Computed values

## ScTaO<sub>4</sub> [P2<sub>1</sub>], +1% uniaxial strain along [100], other dimensions held
GGA-PBE results
remark: doubtful
electron effective mass m*: 2.75 m_0

## Mg6SeTe5 [Cm]
GGA-PBEsol results
electron effective mass m*: 0.17 m_0

## Sc<sub>3</sub>InO<sub>6</sub> [Pc]
LDA results
electron effective mass m*: 0.61 m_0

## Zn<sub>3</sub>InGaO<sub>6</sub> [R3m], +1.2% biaxial strain in the (0001) plane
GGA-PBEsol results
remark: doubtful: the differences between the cells may be largely numerical noise or rounding
electron effective mass m*: 0.17 m_0
experiment: unstrained Zn3InGaO6 (R-3m): electron mass = 0.2 m_e (Seebeck coefficient against carrier density)

## CdTeMoO<sub>6</sub> [P-42<sub>1</sub>m]
rev-vdW-DF2 results
electron effective mass m*: 1.55 m_0

## Ge<sub>2</sub>Si [P3m1]
GFN1-xTB (tight binding) results
remark: doubtful: the gap is so narrow that the bands may be inverted
electron effective mass m*: 0.33 m_0

## ZnSiN<sub>2</sub> [R3m]
PBE+D3(BJ) results
electron effective mass m*: 0.22 m_0

## Ba4Y2ScInSe10 [Cm]
optB88-vdW results
electron effective mass m*: 0.48 m_0

## InGaZnO<sub>4</sub> [R3m], +0.5% uniaxial strain along [11-20]
GGA-PBE results
electron effective mass m*: 0.18 m_0
experiment: unstrained InGaZnO4 (amorphous): electron mass = 0.34 m_e

## HfTiW<sub>2</sub>N<sub>4</sub>O<sub>4</sub> [Cm]
GGA-PBE results
electron effective mass m*: 0.55 m_0

## Al3PAs2 [P3m1]
GGA-PBE results
electron effective mass m*: 0.32 m_0

## Ag<sub>6</sub>ScAl<sub>5</sub>O<sub>12</sub> [P-31m]
r²SCAN results
electron effective mass m*: 0.52 m_0